Task: estimate the Stillinger-Weber (force field) result for zinc-blende CdSe [F-43m] (+0.75% biaxial strain in the (111) plane) (remark: without LO-TO splitting).
Answer: highest optical phonon frequency at Γ 257 cm^-1
Measurements on unstrained CdSe (zincblende, F-43m) find a zone-centre TO phonon of 169 cm⁻¹ (300 K).

Task: estimate the r2SCAN meta-GGA result for cubic Al4Sb3N [P-43m, cubic] (remark: without LO-TO splitting).
Answer: highest optical phonon frequency at Γ 475 cm^-1

Q: What does PET-MAD-S 1.6 (machine-learned potential) give for CsRbPtCl6 [F-43m] (at 8 GPa) (remark: without LO-TO splitting)?
A: The highest optical phonon frequency at Γ is 373 cm^-1.

Q: What does PET-OMat-S (machine-learned potential) give for cubic MnNiInSn [F-43m, cubic] (remark: without LO-TO splitting)?
A: The highest optical phonon frequency at Γ is 152 cm^-1.

Task: estimate the MACE-MPA-0 (machine-learned potential) result for orthorhombic IrNi3 [Pmm2, orthorhombic] (remark: without LO-TO splitting).
Answer: highest optical phonon frequency at Γ 248 cm^-1

Q: What does DFT (PBE) give for cubic TiSi2 [Fm-3m, cubic] (remark: without LO-TO splitting)?
A: The highest optical phonon frequency at Γ is 293 cm^-1.

Task: estimate the PET-MAD-S 1.6 (machine-learned potential) result for monoclinic Mg7SeSTe5 [Cm, monoclinic] (remark: without LO-TO splitting).
Answer: highest optical phonon frequency at Γ 330 cm^-1

Task: estimate the DFT-LDA result for rhombohedral SnGeTe2 [R-3m, rhombohedral] (remark: without LO-TO splitting).
Answer: highest optical phonon frequency at Γ 148 cm^-1

Q: What does MACE-MPA-0 (machine-learned potential) give for Hf4TaC5 [I4/mmm] (remark: without LO-TO splitting)?
A: The highest optical phonon frequency at Γ is 639 cm^-1.

Q: What does DFT (PBE) give for CdZrCSe [P3m1] (-1% uniaxial strain along [0001]) (remark: without LO-TO splitting)?
A: The highest optical phonon frequency at Γ is 733 cm^-1.

Q: What does PET-MAD-S 1.6 (machine-learned potential) give for rock-salt VN [Fm-3m, cubic] (remark: without LO-TO splitting)?
A: The highest optical phonon frequency at Γ is 352 cm^-1.

Q: What does PET-OMat-S (machine-learned potential) give for rhombohedral Cd3Zn2S4Se [R3m, rhombohedral] (remark: without LO-TO splitting)?
A: The highest optical phonon frequency at Γ is 306 cm^-1.

Task: estimate the DFT (PBEsol) result for VMoSi4 [Cmmm] (remark: without LO-TO splitting).
Answer: highest optical phonon frequency at Γ 427 cm^-1

Task: estimate the MACE-MPA-0 (machine-learned potential) result for orthorhombic LaYAl2O6 [Imm2, orthorhombic] (remark: without LO-TO splitting).
Answer: highest optical phonon frequency at Γ 725 cm^-1

Q: What does GFN1-xTB (tight binding) give for rhombohedral GaAl6P7 [R3m, rhombohedral] (remark: without LO-TO splitting)?
A: The highest optical phonon frequency at Γ is 421 cm^-1.

Q: What does MACE-MPA-0+D3(BJ) (machine-learned potential) give for trigonal HgZn5S6 [P3m1, trigonal] (remark: without LO-TO splitting)?
A: The highest optical phonon frequency at Γ is 336 cm^-1.

Q: What does DFT (PBE) give for Cu3Au-type Pd3Sn (uniaxial [111] strain of +1%) (remark: without LO-TO splitting)?
A: The highest optical phonon frequency at Γ is 187 cm^-1.

Q: What does r2SCAN meta-GGA give for trigonal Rh3Si2 [P-3m1, trigonal] (biaxially strained by -1% in the (0001) plane) (remark: without LO-TO splitting)?
A: The highest optical phonon frequency at Γ is 380 cm^-1.

Task: estimate the MACE-MPA-0 (machine-learned potential) result for trigonal BaCd2PSb [P3m1, trigonal] (remark: without LO-TO splitting).
Answer: highest optical phonon frequency at Γ 198 cm^-1

Q: What does r²SCAN+D3(BJ) give for rhombohedral Al4P3As [R3m, rhombohedral] (remark: without LO-TO splitting)?
A: The highest optical phonon frequency at Γ is 473 cm^-1.

Task: estimate the DFT (PBE) result for chalcopyrite CdSiAs2 [I-42d, tetragonal] (biaxially strained by +3% in the (001) plane) (remark: without LO-TO splitting).
Answer: highest optical phonon frequency at Γ 361 cm^-1

Task: estimate the MACE-MPA-0 (machine-learned potential) result for half-Heusler ScPtSb (remark: without LO-TO splitting).
Answer: highest optical phonon frequency at Γ 198 cm^-1

Q: What does CHGNet 0.3.0 (machine-learned potential) give for wurtzite ZnO (remark: without LO-TO splitting)?
A: The highest optical phonon frequency at Γ is 473 cm^-1.
Measurements on ZnO (P63mc) find a highest zone-centre phonon of 552 cm⁻¹ (the silent B1 mode, at 10 K, by inelastic neutron scattering, on a single crystal).

Task: estimate the GFN1-xTB (tight binding) result for WMoS4 [P-6m2] (+0.75% biaxial strain in the (0001) plane) (remark: doubtful: it relaxed to a cell whose proportions differ from the given one's by over 8%; without LO-TO splitting).
Answer: highest optical phonon frequency at Γ 440 cm^-1